DFT results

* BaPd2P2 (I4/mmm, no. 139): GGA-PBEsol elastic stiffness constant C33 169.4 GPa, elastic stiffness constant C44 64.83 GPa, Hill-averaged Poisson ratio 0.296, longitudinal wave velocity of the polycrystalline aggregate 4.874 km s⁻¹, aggregate shear-wave velocity V_S 2.625 km s⁻¹, Θ_D (elastic) 331.0 K
* ScGaAl2N4 (P4mm, no. 99), +1% strain applied along the [001] axis: GGA-PBEsol elastic stiffness constant C33 348.6 GPa, elastic stiffness constant C44 210.0 GPa, E_strained − E_unstrained 0.815 meV per atom, σ_uniaxial (tensile > 0) 2.777 GPa, Hill-averaged Poisson ratio 0.200, longitudinal wave velocity of the polycrystalline aggregate 9.537 km s⁻¹
* HfSiC2 (P3m1, no. 156), +1.6% (0001) biaxial strain: GGA-PBEsol elastic stiffness constant C33 201.4 GPa, elastic stiffness constant C44 56.88 GPa, E_strained − E_unstrained 4.586 meV per atom, average in-plane normal stress (+ tensile, − compressive) 3.599 GPa, Hill-averaged Poisson ratio 0.326, longitudinal wave velocity of the polycrystalline aggregate 5.785 km s⁻¹
* GaBP2 (P3m1, no. 156): GGA-PBEsol elastic stiffness constant C33 310.4 GPa, elastic stiffness constant C44 66.40 GPa, Hill-averaged Poisson ratio 0.205, theoretical Vickers hardness (H_v, empirical model) 12.35 GPa, longitudinal wave velocity of the polycrystalline aggregate 7.617 km s⁻¹, aggregate shear-wave velocity V_S 4.638 km s⁻¹
* hcp Mg (P63/mmc): r²SCAN elastic stiffness constant C33 76.44 GPa, elastic stiffness constant C44 21.99 GPa, ħω_p (directional average) 7.357 eV, in-plane Drude plasma frequency 7.136 eV, intraband plasma energy for polarisation parallel to the c axis 7.781 eV, ρ × λ (directional average) 10.51 10⁻¹⁶ Ω m²; vs lab value: C33 = 61.7 GPa (hcp, single crystal, 298 K), C44 = 16.4 GPa (hcp, single crystal, 300 K)
* wurtzite CdSe (P63mc, no. 186): GGA-PBEsol elastic stiffness constant C33 82.36 GPa, elastic stiffness constant C44 12.69 GPa, Hill-averaged Poisson ratio 0.370, longitudinal wave velocity of the polycrystalline aggregate 3.575 km s⁻¹, aggregate shear-wave velocity V_S 1.623 km s⁻¹, Θ_D (elastic) 178.8 K; vs lab value: C33 = 83.6 GPa (hexagonal), C44 = 13.2 GPa (at room temperature, on a single crystal), Poisson's ratio = 0.38 (polycrystal, 295 K, from pulse-echo speeds of sound), longitudinal speed of sound = 3.86 km/s (300 K), transverse speed of sound = 1.54 km/s (single crystal, 300 K, piezoelectrically active shear mode), Debye temperature = 182 K
* BN (P-6m2, no. 187): rev-vdW-DF2 elastic stiffness constant C33 35.11 GPa, elastic stiffness constant C44 5.86 GPa, Hill-averaged Poisson ratio 0.221; vs lab value: BN (cubic, F-43m): Poisson's ratio = 0.12
* zincite (ZnO), external pressure of 8 GPa: GGA-PBEsol elastic stiffness constant C33 241.0 GPa, elastic stiffness constant C44 29.19 GPa, Hill-averaged Poisson ratio 0.416, longitudinal wave velocity of the polycrystalline aggregate 6.114 km s⁻¹, aggregate shear-wave velocity V_S 2.317 km s⁻¹, Θ_D (elastic) 349.4 K; vs lab value: ZnO (P63mc) at ambient pressure: C44 = 42.47 GPa (single crystal, 300 K), longitudinal speed of sound = 6.4 km/s (300 K), transverse speed of sound = 2.84 km/s (293 K); ZnO (hexagonal, P63mc) at ambient pressure: Poisson's ratio = 0.358 (293 K, polycrystal average from single-crystal data); ZnO (wurtzite, P63mc) at ambient pressure: Debye temperature = 416 K (extrapolated to 0 K); ZnO (zincite, P63mc) at ambient pressure: C33 = 210.9 GPa (single crystal, 298 K)
* ScAlN2 (P3m1, no. 156): GGA-PBEsol elastic stiffness constant C33 171.8 GPa, elastic stiffness constant C44 73.82 GPa, Hill-averaged Poisson ratio 0.331, longitudinal wave velocity of the polycrystalline aggregate 8.490 km s⁻¹, aggregate shear-wave velocity V_S 4.270 km s⁻¹, Θ_D (elastic) 618.7 K
* B2NP (P-4m2), -0.5% uniaxial strain along [001]: GGA-PBEsol elastic stiffness constant C33 505.2 GPa, elastic stiffness constant C44 250.8 GPa, E_strained − E_unstrained 0.316 meV per atom, σ_uniaxial (tensile > 0) -2.265 GPa, Hill-averaged Poisson ratio 0.148, longitudinal wave velocity of the polycrystalline aggregate 12.72 km s⁻¹
* ThCr2Si2-type SrCo2Si2: GGA-PBEsol elastic stiffness constant C33 86.90 GPa, elastic stiffness constant C44 88.06 GPa, Hill-averaged Poisson ratio 0.193, longitudinal wave velocity of the polycrystalline aggregate 5.745 km s⁻¹, aggregate shear-wave velocity V_S 3.544 km s⁻¹, Θ_D (elastic) 462.6 K
* AlB2-type VB2: GGA-PBEsol elastic stiffness constant C33 519.0 GPa, elastic stiffness constant C44 245.4 GPa, ω_max(Γ) of the simulation cell 952.7 cm⁻¹, Hill-averaged Poisson ratio 0.164, longitudinal wave velocity of the polycrystalline aggregate 11.10 km s⁻¹, aggregate shear-wave velocity V_S 7.033 km s⁻¹
* H2CdO2 (P-3m1, no. 164), -1% (0001) biaxial strain: PBE+D3(BJ) elastic stiffness constant C33 60.17 GPa, elastic stiffness constant C44 18.11 GPa, E_strained − E_unstrained 1.011 meV per atom, average in-plane normal stress (+ tensile, − compressive) -1.481 GPa, Hill-averaged Poisson ratio 0.301
* BeTaSi (P63/mmc): LDA elastic stiffness constant C33 332.8 GPa, elastic stiffness constant C44 144.5 GPa, Hill-averaged Poisson ratio 0.232, longitudinal wave velocity of the polycrystalline aggregate 6.179 km s⁻¹, aggregate shear-wave velocity V_S 3.648 km s⁻¹, Θ_D (elastic) 520.7 K
* GaBAs2 (P-4m2, no. 115): GGA-PBEsol elastic stiffness constant C33 181.4 GPa, elastic stiffness constant C44 80.04 GPa, Hill-averaged Poisson ratio 0.220, theoretical Vickers hardness (H_v, empirical model) 10.13 GPa, longitudinal wave velocity of the polycrystalline aggregate 5.898 km s⁻¹, aggregate shear-wave velocity V_S 3.536 km s⁻¹
* InGaP2 (P3m1, no. 156), +1.2% strain applied along the [0001] axis: GGA-PBEsol elastic stiffness constant C33 155.2 GPa, elastic stiffness constant C44 32.27 GPa, E_strained − E_unstrained 1.361 meV per atom, σ_uniaxial (tensile > 0) 1.713 GPa, Hill-averaged Poisson ratio 0.266, longitudinal wave velocity of the polycrystalline aggregate 5.247 km s⁻¹
* VMoC (I-4m2): r²SCAN elastic stiffness constant C33 233.4 GPa, elastic stiffness constant C44 108.6 GPa, ħω_p (directional average) 3.773 eV, in-plane Drude plasma frequency 4.382 eV, ρ × λ (directional average) 11.33 10⁻¹⁶ Ω m², basal-plane ρλ 8.483 10⁻¹⁶ Ω m²
* HfZr3N4 (P-6m2, no. 187): GGA-PBEsol elastic stiffness constant C33 552.0 GPa, elastic stiffness constant C44 132.4 GPa, Hill-averaged Poisson ratio 0.244, longitudinal wave velocity of the polycrystalline aggregate 7.360 km s⁻¹, aggregate shear-wave velocity V_S 4.280 km s⁻¹, Θ_D (elastic) 622.8 K
* ZrHfNb2N4 (P-6m2): GGA-PBEsol elastic stiffness constant C33 599.4 GPa, elastic stiffness constant C44 148.9 GPa, Hill-averaged Poisson ratio 0.259, longitudinal wave velocity of the polycrystalline aggregate 7.427 km s⁻¹, aggregate shear-wave velocity V_S 4.236 km s⁻¹, Θ_D (elastic) 630.7 K
* TlSbO3 (R-3, no. 148): GGA-PBEsol elastic stiffness constant C33 13.98 GPa, elastic stiffness constant C44 11.03 GPa, Hill-averaged Poisson ratio 0.247, longitudinal wave velocity of the polycrystalline aggregate 2.906 km s⁻¹, aggregate shear-wave velocity V_S 1.685 km s⁻¹, Θ_D (elastic) 213.3 K
* AlB2-type ZrB2 (P6/mmm), at 2.5 GPa: GGA-PBEsol elastic stiffness constant C33 468.3 GPa, elastic stiffness constant C44 274.1 GPa, Hill-averaged Poisson ratio 0.138, longitudinal wave velocity of the polycrystalline aggregate 9.731 km s⁻¹, aggregate shear-wave velocity V_S 6.307 km s⁻¹, Θ_D (elastic) 956.4 K; vs lab value: ZrB2 (P6/mmm) at ambient pressure: C33 = 436.1 GPa (single crystal, 300 K), C44 = 247.5 GPa (single crystal, 300 K), Debye temperature = 585 K (calorimetric, low temperature, acoustic modes only convention, low-temperature heat capacity); ZrB2 (hexagonal, P6/mmm) at ambient pressure: Poisson's ratio = 0.15
* Rb2O6IBr (R3m, no. 160): LDA elastic stiffness constant C33 51.48 GPa, elastic stiffness constant C44 24.12 GPa, ω_max(Γ) of the simulation cell 783.9 cm⁻¹, mixing energy relative to RbO3Br and RbO3I in the R3m structure 12.65 meV per atom, Hill-averaged Poisson ratio 0.234, longitudinal wave velocity of the polycrystalline aggregate 3.672 km s⁻¹
* rutile-type IrO2: GGA-PBEsol elastic stiffness constant C33 667.3 GPa, elastic stiffness constant C44 110.5 GPa, Hill-averaged Poisson ratio 0.346
* Hf2TiTaN4 (I-4m2, no. 119): GGA-PBEsol elastic stiffness constant C33 673.0 GPa, elastic stiffness constant C44 120.9 GPa, Hill-averaged Poisson ratio 0.263, longitudinal wave velocity of the polycrystalline aggregate 6.524 km s⁻¹, aggregate shear-wave velocity V_S 3.701 km s⁻¹, Θ_D (elastic) 556.3 K